Within LDA, the (110) surface of HfPd2Ag (space group P4/mmm) (4.8 Å film) is found to have an electronic density of states near the Fermi level (within about 0.2 eV) of 0.431 states/eV per atom.
Arsenic substituting for oxygen in zircon gadolinium orthovanadate (1/24 substitution) was studied in HSE06 (remark: doubtful: it includes the strain energy of another functional's geometry), where its energy of substitution equals 7.17 eV.
Ga<sub>3</sub>AlBAs<sub>5</sub> (space group Cm, monoclinic) was studied in r2SCAN, where its mean atomic volume equals 20.8 A^3/atom.
Within PBEsol, PrAuAl (space group Pnma, orthorhombic) is found to have a mean atomic volume of 21.4 A^3/atom.
BaSr2Zn3O6 (space group C2) was studied in MACE-MPA-0 (machine-learned potential), where its compression modulus equals 82 GPa.
Within PBEsol, Ti<sub>2</sub>TaCo<sub>3</sub> (space group P4/mmm, tetragonal) is found to have a ΔH<sub>f</sub> of -0.34 eV/atom.
Ta<sub>3</sub>Nb<sub>2</sub>VN<sub>3</sub> (space group Cm, monoclinic) was studied in LDA (remark: doubtful: it includes the strain energy of another functional's geometry), where its ΔH<sub>f</sub> equals -1.21 eV/atom.
V<sub>4</sub>AuAsN<sub>2</sub> (space group P-6m2, hexagonal) was studied in PET-MAD-S 1.6 (machine-learned potential), where its lowest optical phonon frequency at Γ (imaginary shown as negative) equals 73.32 1/cm.
Niobium substituting for tantalum in Ta<sub>3</sub>W<sub>5</sub> (space group Im-3m, cubic) (1/12 substitution) was studied in rMS-RPBEl (remark: doubtful: it includes the strain energy of another functional's geometry), where its energy of substitution equals 0.09 eV.
Neutral titanium on the niobium site (next to 8 Nb) in TiNb<sub>3</sub> (space group Fm-3m, cubic) (supercell size: 32 atoms) was studied in v2-sregTM, where its electronic density of states near the Fermi level (within about 0.4 eV) equals 1.659 states/eV per atom.
Within TASK, cadmium substituting for gallium (site 2 of 3) in AgInGa<sub>4</sub>Te<sub>8</sub> (space group C2, monoclinic) (x_Cd = 25%) (remark: doubtful) is found to have a total spin magnetic moment of the cell of 0.490 μB and a largest on-site spin moment of 0.079 μB.
Cu substituting for Mo in A15 Mo3Sn (space group Pm-3n) (1 in 24) was studied in HSE06, where its energy of substitution equals 1.32 eV.
The (11-20) surface plane of Mg<sub>2</sub>Zn<sub>3</sub>Se<sub>2</sub>Te<sub>3</sub> (space group R3m, rhombohedral) (film 6.4 angstroms in thickness) was studied in HISS+SOC, where its calculated energy band gap equals 2.89 eV.
Si (elemental silicon) (space group C2/m, monoclinic) was studied in HSE06, where its mean atomic volume equals 21.5 A^3/atom. As measured, Si (Fd-3m) has a volume of 20.02 Å³/atom (300 K, diffraction).
The (110) surface plane of Ti<sub>4</sub>CoPd (space group P4/mmm, tetragonal) (film 8.5 angstroms in thickness) was studied in HSE06, where its electronic density of states near the Fermi level (within about 0.2 eV) equals 0.474 states/eV per atom, its spin polarization near the Fermi level equals 0.71 % and its largest on-site spin moment equals 1.762 μB.
A neutral Zn vacancy (11-fold site) in Ir2AuZn4 (space group Cmmm) (28-atom cell, from the pure elements) was studied in MACE-MPA-0 (machine-learned potential), where its ΔE<sub>f</sub> equals 1.86 eV.